Computed values

With r2SCAN, we obtain for AlLiK$_2$H$_6$ [P6$_3$mc, #186] a mean atomic volume of 12.2 A^3/atom. Calculations on Ga$_3$Nb [I4/mmm, #139] with PBE yield a mean atomic volume of 16.1 A^3/atom. Experiment gives Ga3Nb (I4/mmm) a volume of 15.69 Å³/atom (diffraction). With r²SCAN+rVV10, we obtain for AuLiI$_2$ [C2/m, #12] a formation enthalpy of -0.61 eV atom⁻¹. Calculations on silver(I) cyanide (AgCN) [R3m, #160] with r2SCAN yield a net spin moment of 0.00 μ_B/atom.